Compound & Symmetry & Case & Method & Remark & Result & measured \\
\hline
Ti3Ge & Pm-3n & - & LDA & - & ν (Hill average) 0.308; speed of sound (longitudinal, polycrystalline) 6.260 km s⁻¹; aggregate shear-wave velocity V_S 3.300 km s⁻¹; Debye temperature (elastic) 444.2 K & - \\
stannite CuMn2InSe4 & - & - & HSE06 & - & calculated band gap 1.90 eV & - \\
In5AlP3Sb3 & P3m1 & - & PBEsol & without LO-TO splitting & highest-frequency Γ mode without LO–TO splitting 414 cm^-1 & - \\
Zr6SiP2 & P-62m & - & r2SCAN & - & DOS near E_F (about ±0.2 eV) 0.291 states/eV per atom & - \\
yttrium copper hafnium nitride YCuHf2N4 & Cmcm & - & HSE06 & doubtful: it includes the strain energy of another functional's geometry & ΔE_f -1.40 eV/atom & - \\
Ca8Te3SeH8 & C2/m & - & PET-OMat-S (machine-learned potential) & - & bulk modulus B_0 44 GPa & - \\
Pd2Pt7AuAg & Cm & +1% biaxial strain in the (010) plane & r2SCAN & - & distance from Pt to its farthest first-shell neighbor 3.006 Å; strain component in the direction normal to (010) -1.581 % & - \\
zirconium selenide ZrSe3 & Cmcm & (010) plane strained biaxially by -3% & GFN1-xTB (tight binding) & doubtful: it relaxed to a cell whose proportions differ from the given one's by over 8% & DOS near E_F (about ±0.2 eV) 0.545 states/eV per atom; strain-induced change in total energy 11.54 meV atom⁻¹; mean in-plane stress σ_∥ (positive = tensile) -4.484 GPa & - \\
tetragonal BaWO4 & - & shear strain of +2.25% between the [001] and [110] directions & r2SCANh & - & calculated band gap 6.10 eV & - \\
gold tantalum telluride Au3TaTe4 & P-42m & (001) plane strained biaxially by +2% & r2SCAN & - & lattice constant a 6.289 Å; c-axis lattice parameter 5.991 Å; theoretical density 8.985 g/cm^3; nearest-neighbor distance averaged over all atoms 2.723 Å; shortest Ta–X distance (X in the first shell) 2.659 Å; distance from Ta to its farthest first-shell neighbor 2.996 Å & - \\
Al4N2AsSb & P3m1 & - & PBEsol & - & calculated band gap 0.00 eV & - \\
platinum indium germanide Pt5InGe & P4/mmm & - & PET-OMAD-S (machine-learned potential) & - & C44 77.36 GPa; ν (Hill average) 0.351; speed of sound (longitudinal, polycrystalline) 4.131 km s⁻¹; aggregate shear-wave velocity V_S 1.979 km s⁻¹; Debye temperature (elastic) 262.4 K & - \\
naphthalene (C10H8) & - & - & r2SCAN+D3(BJ) & without LO-TO splitting & highest-frequency Γ mode without LO–TO splitting 3190 cm^-1 & - \\
Cs2SnCl2At2 & I4/mmm & - & r2SCAN & - & C13 4.72 GPa; C33 25.06 GPa; C44 2.22 GPa; ν (Hill average) 0.319 & - \\
Ge3S2Te4 & P3m1 & (0001) plane strained biaxially by +1% & r2SCAN+rVV10 & - & lattice constant a 3.704 Å; c-axis lattice parameter 19.46 Å; theoretical density 5.691 g/cm^3; nearest-neighbor distance averaged over all atoms 2.664 Å; shortest Ge–X distance (X in the first shell) 2.508 Å; distance from Ge to its farthest first-shell neighbor 2.783 Å & - \\
AlGa3Te3Se & Cm & - & PBE0 & - & calculated band gap 2.06 eV & - \\
intermetallic Ag2Cu5 & R-3m & - & SevenNet-l3i5 (machine-learned potential) & without LO-TO splitting & highest-frequency Γ mode without LO–TO splitting 263 cm^-1 & - \\
zirconium lead carbide Zr3PbC & Cmcm & - & MACE-MPA-0 (machine-learned potential) & - & lowest zone-centre optic mode frequency (negative when imaginary) 59.36 cm^-1 & - \\
paramelaconite (Cu4O3) & - & under biaxial strain of -2.4% in the (110) plane, other dimensions fixed & PBEsol+DMFT & - & maximum PM-phase persistent d-shell moment 0.822 Bohr magnetons; max. d-shell μ_inst 0.937 Bohr magnetons & - \\
α-PbO2-type MgH2 & - & uniaxially strained by +1.6% along [010] & MACE-MPA-0 (machine-learned potential) & - & volume per atom 10.2 Å³/atom & unstrained MgH2 (P42/mnm): volume 10.27 Å³/atom (diffraction) \\
AlB4N5 & I-4m2 & (100) plane strained biaxially by -1.5% & HSE06 & - & calculated band gap 4.57 eV & - \\
C4H8N2S4 & C2/m & - & r2SCAN+D3(BJ) & - & calculated lowest direct band-gap energy E_dir 1.152 eV & - \\
barium magnesium lead oxide Ba6MgPbO2 & Fm-3m & (001) plane strained biaxially by +1% & PBEsol & - & volume per atom 32.7 Å³/atom & - \\
In2AlBSb4 & Amm2 & - & TPSS & - & ΔE_f 0.19 eV/atom & - \\
C6F4Br2 & P21/c & using the C6F4I2 cell parameters & HSE06+D3(BJ) & - & electron effective mass 0.65 mₑ & - \\
antiferrodistortive SrTiO3 & - & pressure: 3 GPa & r2SCAN & - & calculated lowest direct band-gap energy E_dir 2.358 eV & SrTiO3 (perovskite, I4/mcm) at ambient pressure: band gap 3.26 eV (single crystal, 3 K, optical absorption) \\
vanadium zinc nitride V3ZnN2 & P63/mmc & - & r2SCAN & - & ΔE_f -0.91 eV/atom & - \\
C3H12GaN & R3m & pressure: 4 GPa & LDA & - & volume per atom 7.0 Å³/atom & C3H12GaN (R3m) at ambient pressure: volume 9.78 Å³/atom (150 K, diffraction) \\
La2Cd6SiGe & Amm2 & - & r2SCAN & - & calculated band gap 0.00 eV & - \\
Zr4SnC2Se & P-6m2 & -2.25% biaxial strain in the (0001) plane, other dimensions held & PBEsol & - & DOS near E_F (about ±0.2 eV) 0.302 states/eV per atom; strain-induced change in total energy 18.82 meV atom⁻¹; mean in-plane stress σ_∥ (positive = tensile) -8.509 GPa & - \\
intermetallic Cr5Co & Cmmm & using the V5Co cell parameters & r2SCAN & doubtful & magnetic moment 0.51 μ_B/atom & - \\
C4H8N10O8 & P-1 & pressure: 3 GPa & PET-OMat-S+D3(BJ) (machine-learned potential) & without LO-TO splitting & highest-frequency Γ mode without LO–TO splitting 3375 cm^-1 & - \\